Calculated properties

Crystal & Symmetry & experiment & Method & E$_{form}$ [eV/atom] \\
\hline
KSi$_{2}$O$_{4}$Cl & R-3m & - & r²SCAN+rVV10 & -2.8 \\
Au3SI & R3m & - & rev-vdW-DF2 & 0.1 \\
LuY(BO3)2 & P21 & - & GGA-PBE & -3.1 \\
RbCrI$_{3}$ (rubidium chromium iodide) & P-1 & - & r²SCAN+U+rVV10 & -1.0 \\
RbMn$_{2}$Zn$_{2}$As$_{3}$ (rubidium manganese zinc arsenide) & P4mm & - & r²SCAN+rVV10 & -0.5 \\
PON & P4$_{1}$ & PON (alloy, I-42d): formation enthalpy = -371.7 kJ/mol (298 K, high-temperature solution calorimetry in sodium molybdate melt) & r²SCAN & -1.3 \\
6H-RbMgH$_{3}$ & - & - & r²SCAN+rVV10 & -0.4 \\
NaLaZr$_{2}$O$_{6}$ (sodium lanthanum zirconium oxide) & R3 & - & r²SCAN+rVV10 & -3.5 \\